Calculated properties

When a (11-20) slab of WC-type MoP (4.8 Å film) is calculated with GGA-PBEsol (remark: doubtful: it includes the strain energy of another functional's geometry), the γ_surf is 2.6 J m⁻².

We ran r²SCAN on an atomically thin sheet of monoclinic ZrSnS₂Se₂ (Pm, #6) (1 layer) and found that its near-Fermi-level density of states (DOS, window half-width ≈ 0.2 eV) is 0.147 states/eV per atom.

We ran HSEsol on an atomically thin sheet of ZnGa₂S₄ and found that its VBM depth below vacuum is 5.9 eV.

When orthorhombic Cu₂HgZn (Pmmm, #47) is calculated with GGA-PBEsol, the lowest optical phonon frequency at Γ (imaginary shown as negative) is 83.42 1/cm.

When a (100) slab of beta-Sn (11.6 Å film) is calculated with LDA, the work function Φ is 4.3 eV. Experimentally, it has a work function of 4.4 eV ((100) face).

When rutile WO₂ is calculated with r²SCAN, the cell parameter a is 4.979 Å and the c-axis lattice parameter is 2.685 Å.

We ran RPBE on a (10-10) slab of trigonal Co₂AlPb₂ (P-3m1, #164) (6.9 Å film) and found that its near-Fermi-level density of states (DOS, window half-width ≈ 0.2 eV) is 0.981 states/eV per atom.

We ran LDA on a (010) slab of orthorhombic Cd₂HgSTe₂ (Imm2, #44) (6.7 Å film) and found that its computed energy band gap is 0.8 eV.

We ran GGA-PBE on orthorhombic HfZrB₄ (Immm, #71) and found that its mean interatomic distance between zirconium and its 12 nearest neighbouring atoms is 2.533 Å.

We ran r²SCAN on SiO2 (P6422) and found that its cell parameter a is 5.062 Å, its c-axis lattice parameter is 5.544 Å, its crystal density is 2.433 g cm⁻³, its mean nearest-neighbor separation is 1.609 Å and its mean interatomic distance between silicon and its 4 nearest neighbouring atoms is 1.609 Å. In experiments on it, a = 5.02, c = 5.48 Å (β-quartz, single crystal, high-temperature phase, stable above 573 C) and the density is 2533 kg/m³ (β-quartz, high-temperature phase).

When a substitutional Sn impurity at the Al site (next to 3 Al, 3 Cu, 3 Ni and 1 Pt) in rhombohedral PtNiCuAl₃ (R3m, #160) (1 in 12) is calculated with r²SCAN, the near-Fermi-level density of states (DOS, window half-width ≈ 0.4 eV) is 0.470 states/eV per atom.

We ran PBEsol+D3 on an atomically thin sheet of monoclinic BiSb₃Te₆ (Pm, #6) (1 layer) and found that its VBM depth below vacuum is 5.1 eV.

We ran r²SCAN on rhombohedral MnBiSbTe₄ (R3m, #160) and found that its maximum local spin moment is 4.321 μ_B.

We ran r²SCAN on hexagonal Mn₆IrPt (P-6m2, #187) (under +1% of biaxial strain in the (0001) plane) and found that its near-Fermi-level density of states (DOS, window half-width ≈ 0.4 eV) is 0.825 states/eV per atom.

When a (11-20) slab of hexagonal ScTlS₂ (P6₃/mmc, #194) (3.7 Å film) is calculated with r²SCAN, the computed energy band gap is 3.0 eV. In the lab, bulk ScTlS2 (P63/mmc) shows a band gap of 1.51 eV (optical).

When a film, in (110) orientation, of NaI (about 11 Å thick, with Rb for the outermost Na) is calculated with PBEsol+D3(BJ), the VBM depth below vacuum is 4.2 eV.